hybrid DFT (HSE06) gives CsRb2Bi (Fm-3m) (remark: without LO-TO splitting) a maximum zone-center phonon frequency (no LO-TO splitting) of 70 1/cm.
PET-MAD-S 1.6 (machine-learned potential) predicts that Ir6TaZr (#123) (remark: without LO-TO splitting) has a maximum zone-center phonon frequency (no LO-TO splitting) of 219 1/cm.
HSE06+D3 predicts that C2H6Zn (#14) (remark: without LO-TO splitting) has a maximum zone-center phonon frequency (no LO-TO splitting) of 3123 1/cm.
PET-OMat-S (machine-learned potential) predicts that AgBi3S6 (#2) (uniaxial strain ε = +0.8% along [010]) (remark: without LO-TO splitting) has a maximum zone-center phonon frequency (no LO-TO splitting) of 303 1/cm.
DFT (LDA) gives delafossite LaCuO2 (R-3m) (remark: without LO-TO splitting) a maximum zone-center phonon frequency (no LO-TO splitting) of 675 1/cm. Experiment gives it a highest zone-centre phonon of 652 cm⁻¹ (3-layer polytype, powder, Raman).
Stillinger-Weber (force field) predicts that Cd5HgTe6 (#157) (remark: without LO-TO splitting) has a maximum zone-center phonon frequency (no LO-TO splitting) of 201 1/cm.
DFT (PBEsol) predicts that CdZr2 (#194) (using the Zr2In cell parameters) (remark: without LO-TO splitting) has a maximum zone-center phonon frequency (no LO-TO splitting) of 175 1/cm.
hybrid DFT (HSE06) predicts that CuPdSr2 (#160) (remark: without LO-TO splitting) has a maximum zone-center phonon frequency (no LO-TO splitting) of 184 1/cm.
DFT (r2SCAN) gives Mn5S4Se (Cm) (on the lattice of Cd5S4Se) (remark: without LO-TO splitting) a maximum zone-center phonon frequency (no LO-TO splitting) of 262 1/cm.
MACE-MPA-0 (machine-learned potential) predicts that NiAu2Zn (P4/mmm) (remark: without LO-TO splitting) has a maximum zone-center phonon frequency (no LO-TO splitting) of 174 1/cm.
hybrid DFT (HSE06) predicts that Al2BaO6Pb (#148) (remark: without LO-TO splitting) has a maximum zone-center phonon frequency (no LO-TO splitting) of 613 1/cm.
DFT (PBEsol) gives AuCaO2 (#12) (remark: without LO-TO splitting) a maximum zone-center phonon frequency (no LO-TO splitting) of 585 1/cm.
DFT (LDA) gives F6GaV (#148) (under biaxial strain of +2.25% in the (0001) plane, other dimensions fixed) (remark: doubtful: it relaxed to a cell whose proportions differ from the given one's by over 8%; without LO-TO splitting) a maximum zone-center phonon frequency (no LO-TO splitting) of 613 1/cm.
hybrid DFT (HSE06) predicts that Au2GaInSeTe3 (#1) (pressurized to 6 GPa) (remark: without LO-TO splitting) has a maximum zone-center phonon frequency (no LO-TO splitting) of 263 1/cm.
DFT (PBEsol) predicts that HfMnRu2 (#123) (remark: without LO-TO splitting) has a maximum zone-center phonon frequency (no LO-TO splitting) of 238 1/cm.
DFT (PBEsol) predicts that NbTa (#67) (remark: without LO-TO splitting) has a maximum zone-center phonon frequency (no LO-TO splitting) of 174 1/cm.